DFT results

* BaSm2O3 (P-3m1), on the lattice of BaLa2O3: hybrid DFT (HSE06) (remark: doubtful: the cell isn't fully relaxed) total magnetic moment per atom 1.90 μ_B/atom
* rock-salt calcium oxide, at 4 GPa: DFT (LDA) (remark: without LO-TO splitting) highest Γ-point phonon frequency 312 cm^-1 [measured: CaO (Fm-3m) at ambient pressure: highest zone-centre phonon = 295 cm⁻¹ (infrared dielectric response)]
* tetragonal Cu2RhW (#123): SG4 formation enthalpy 0.32 eV atom⁻¹
* triclinic Ge2P4RuSn2 (#1): HSE12s hole effective mass mh* harmonically averaged over directions 0.331 mₑ, Hill-averaged shear modulus GH 71.04 GPa, Hill-averaged Young's modulus 173.3 GPa, Γ-point frequency of the computational cell's topmost phonon branch 405.3 cm^-1, Poisson's ratio νH in the Hill approximation 0.220, speed of sound (longitudinal, polycrystalline) 5.912 km s⁻¹
* HfNb2Rh6Zn3 (Immm): PET-OMat-S (machine-learned potential) formation enthalpy -0.59 eV atom⁻¹
* YPd4Ag (F-43m): DFT (LDA) near-Fermi-level density of states (DOS, window half-width ≈ 0.2 eV) 0.758 states/eV per atom
* CaRh2Sn2 (Fmmm): DFT (PBEsol) cell volume per atom 21.2 Å3/atom
* orthorhombic As4MoTa2W (#38), at the lattice parameters of Ta2WMoP4: DFT (PBEsol) electron-phonon resistivity at 300 K 13.6 μΩ cm